formula  space group  system  measured  theory  remark  result
GaAs (gallium monoarsenide)  P6₃/mmc  -  -  DFT (PBEsol)  -  DOS at the Fermi level 0.404 states/eV per atom; Fermi velocity averaged over the Fermi surface 8.676 10⁵ m/s; E − EZB 286.5 meV/atom
CaCoO2  P4/mmm  -1.6% uniaxial strain along [100]  -  BLYP+U  -  DOS at the Fermi level 0.290 states/eV per atom; Fermi velocity averaged over the Fermi surface 4.097 10⁵ m/s; spin polarization near the Fermi level -64.83 %; highest spin magnetic moment among all atomic sites 2.378 μ_B
KLaO₄Ru  I4mm  +1.5% biaxial strain in the (001) plane  -  revPBE  -  DOS at the Fermi level 0.711 states/eV per atom; strain-induced change in total energy 5.077 meV/atom; direction-averaged in-plane stress σip (positive for tension) 3.567 GPa
O₆PbRu₂Sn  P4/mmm  -  -  DFT-LDA  doubtful  DOS at the Fermi level 1.112 states/eV per atom; highest spin magnetic moment among all atomic sites 0.001 μ_B
C₄Ta₃Ti  Pmmm  -  -  optB88-vdW  doubtful: the k-mesh, or the interpolation on it, may be too coarse  DOS at the Fermi level 0.358 states/eV per atom
P₂SZr₂  P6₃/mmc  -  -  r2SCAN meta-GGA  -  DOS at the Fermi level 0.044 states/eV per atom
InP (indium monophosphide)  P4/nmm  -  -  PBE+D3(BJ)  doubtful  DOS at the Fermi level 0.240 states/eV per atom; Fermi velocity averaged over the Fermi surface 3.695 10⁵ m/s
bcc indium metal  -  -  -  DFT (PBEsol)  -  DOS at the Fermi level 0.466 states/eV per atom
Al₆NbTi  P4/mmm  -  -  DFT-LDA  -  DOS at the Fermi level 0.284 states/eV per atom
TiSi2  Fm-3m  -  -  WC  -  DOS at the Fermi level 1.268 states/eV per atom; Fermi velocity averaged over the Fermi surface 3.138 10⁵ m/s
Ni₄PtZn₅  C2/m  -  -  revTPSS  -  DOS at the Fermi level 0.263 states/eV per atom
AuFeMg  Amm2  at 5 GPa  -  r2SCAN meta-GGA  -  DOS at the Fermi level 0.459 states/eV per atom; spin polarization near the Fermi level -35.16 %; highest spin magnetic moment among all atomic sites 3.006 μ_B
BaO₆SrTa₂  P4/mmm  -  -  DFT-LDA  -  DOS at the Fermi level 0.226 states/eV per atom
AuAgHg2  Pmm2  -0.75% biaxial strain in the (001) plane  -  DFT (PBE)  -  DOS at the Fermi level 0.331 states/eV per atom
GaN (gallium mononitride)  P6̄m2  -  -  WC  -  DOS at the Fermi level 0.294 states/eV per atom; Fermi velocity averaged over the Fermi surface 4.941 10⁵ m/s
Ag2Ga  P-62m  at 6 GPa  -  PBE+D3(BJ)  doubtful  DOS at the Fermi level 0.320 states/eV per atom
CuNi  P6̄m2  -  -  WC  -  DOS at the Fermi level 0.769 states/eV per atom; Fermi velocity averaged over the Fermi surface 3.790 10⁵ m/s; relative energy E_rel vs. the CuPt-type polymorph 14.15 meV/atom
CCo₄Mn₄N  P4/mmm  at 1.5 GPa  -  DFT (PBEsol)  doubtful  DOS at the Fermi level 1.190 states/eV per atom; spin polarization near the Fermi level -22.17 %
cubic SrRuO3  Pm-3m  at 5 GPa  SrRuO3 (perovskite, Pnma) at ambient pressure: ordered moment = 1.4 μB (for Ru, neutron diffraction)  DFT (PBEsol)  -  DOS at the Fermi level 0.649 states/eV per atom; spin polarization near the Fermi level 8.44 %; highest spin magnetic moment among all atomic sites 0.698 μ_B; relative enthalpy ΔH vs. the Cmcm polymorph -4.450 meV/atom
AlCo₂Cu₂In  P6̄m2  -  -  AM05  -  DOS at the Fermi level 0.626 states/eV per atom; spin polarization near the Fermi level -28.48 %; highest spin magnetic moment among all atomic sites 1.024 μ_B
CMoN₃TaV₂  P3m1  -1.2% biaxial strain in the (0001) plane  -  DFT (PBEsol)  -  DOS at the Fermi level 0.273 states/eV per atom
CuH₃Zn  Pm3̄m  -  -  DFT (PBE)  -  DOS at the Fermi level 0.223 states/eV per atom
Ge₂TiZr  Amm2  on the lattice of TiTaGe2  -  r²SCAN+rVV10  -  DOS at the Fermi level 0.719 states/eV per atom; Fermi velocity averaged over the Fermi surface 4.111 10⁵ m/s
Ba₂O₆SbV  Pm  -  -  DFT (PBE)  -  DOS at the Fermi level 0.192 states/eV per atom; spin polarization near the Fermi level 74.99 %; highest spin magnetic moment among all atomic sites 0.572 μ_B
NbO₆PbRu₂  P4/mmm  -  -  DFT (PBEsol)  doubtful  DOS at the Fermi level 0.710 states/eV per atom; highest spin magnetic moment among all atomic sites 0.514 μ_B
AlCuSb₂Zn  Pmmm  -  -  r2SCAN meta-GGA  -  DOS at the Fermi level 0.379 states/eV per atom
CNbSiSn  P3m1  -  -  DFT-LDA  -  DOS at the Fermi level 0.977 states/eV per atom
rock-salt TaC  Fm-3m  -  -  DFT-LDA  -  DOS at the Fermi level 0.324 states/eV per atom; Fermi velocity averaged over the Fermi surface 9.532 10⁵ m/s
HfNi₂V  P4/mmm  -  -  DFT (PBEsol)  -  DOS at the Fermi level 1.397 states/eV per atom; Fermi velocity averaged over the Fermi surface 2.478 10⁵ m/s
Co₂V  P3̄m1  on the lattice of VCr2  -  DFT (PBEsol)  -  DOS at the Fermi level 1.347 states/eV per atom; Fermi velocity averaged over the Fermi surface 2.100 10⁵ m/s; spin polarization near the Fermi level -22.23 %; highest spin magnetic moment among all atomic sites 1.001 μ_B
α-elemental iron  -  +2.25% uniaxial strain along [110], other dimensions held  unstrained Fe (Im-3m): ordered moment = 2.2 μB (for Fe, neutron scattering)  SCAN  -  DOS at the Fermi level 0.879 states/eV per atom; Fermi velocity averaged over the Fermi surface 4.122 10⁵ m/s; spin polarization near the Fermi level -63.26 %; highest spin magnetic moment among all atomic sites 2.570 μ_B
PdPtZn₂  Pmmm  -1% biaxial strain in the (001) plane  -  WC  -  DOS at the Fermi level 0.195 states/eV per atom; Fermi velocity averaged over the Fermi surface 11.43 10⁵ m/s; strain-induced change in total energy 2.767 meV/atom; direction-averaged in-plane stress σip (positive for tension) -3.067 GPa